cubic Nb<sub>3</sub>S (Pm-3n, No. 223)
functional: r2SCAN
calculated density: 7.994 g/cc
average nearest-neighbor distance: 2.602 Å
lattice constant a: 5.054 Å
average distance from the S site to its 12 nearest neighbors: 2.825 Å

La3Ag2NiSn3 (P-62m)
functional: SG4
N(E) within ~0.2 eV of E<sub>F</sub>: 0.723 states/eV per atom

Ca2Ni3Ga (R-3m)
functional: r2SCAN+rVV10
N(E) within ~0.2 eV of E<sub>F</sub>: 0.508 states/eV per atom

CsCrSO6 (P312)
functional: PET-OMat-S (machine-learned potential)
bulk modulus: 59 GPa

La2NTeF (C2/m)
functional: r2SCAN
volume per atom: 24 Å³ per atom

NaHS (P21/m)
functional: PBEsol
enthalpy of formation: -0.7 eV atom⁻¹
expt.: NaHS (R-3m): formation enthalpy -238.9 kJ/mol (298.15 K)

tetragonal MnNi<sub>6</sub>Hg (P4/mmm, No. 123)
functional: SevenNet-l3i5 (machine-learned potential)
volume per atom: 12 Å³ per atom

ScNbO4 (P-4m2)
functional: rev-vdW-DF2
theoretical band gap E<sub>g</sub>: 1.8 eV
expt.: ScNbO4 (monoclinic wolframite-type, P2/c): band gap 4.8 eV (powder, UV-vis diffuse reflectance)